First-principles data

crystal  space group  system  theory  calculated direct gap E_g,dir [eV]  observed
rutile SnO2  P42/mnm  +0.75% biaxial strain in the (100) plane  GW (G0W0 from PBEsol)  2.423  unstrained SnO2 (rutile, P42/mnm): band gap 3.5 eV
monoclinic VBiO4  -  -  r2SCAN  2.493  -
LiCd2GaS4  I-42m  -  WC  1.872  -
AgBF4 (silver(I) tetrafluoroborate)  Cmcm  -  HSE06  5.449  -
InGa3Te3Se  P3m1  (0001) in-plane biaxial strain of -0.75%  LDA  0.548  -
SbAsV2O8  P2  -  HSE06  3.407  -
NaNbF6  Fm-3m  -  RS-DDH  11.24  -
Ga4PSb3  P-4m2  -  HSE06  0.857  -
Sr2RuH6  Fm-3m  +1% biaxial strain in the (001) plane  r2SCAN  2.596  -
chalcopyrite AgAlS2  I-42d  -  PBE0  3.850  band gap 3.13 eV (single crystal, room-temperature gap)
GaB2NAs2  P3m1  -  HSE06  0.865  -
CsKCa2As2  P4mm  -  HSE06  2.191  -
Pb7S3Se4  R3m  -  PBEsol0  1.091  -
HgTe  P3221  -2% biaxial strain in the (11-20) plane  r2SCAN  0.985  unstrained HgTe (F-43m): band gap 0.0 eV (300 K)
SrYAgSSe2  Cmcm  -  LDA  1.704  -
PbCdSe2  R3m  fixed PbHgSe2 cell  rVV10  0.831  -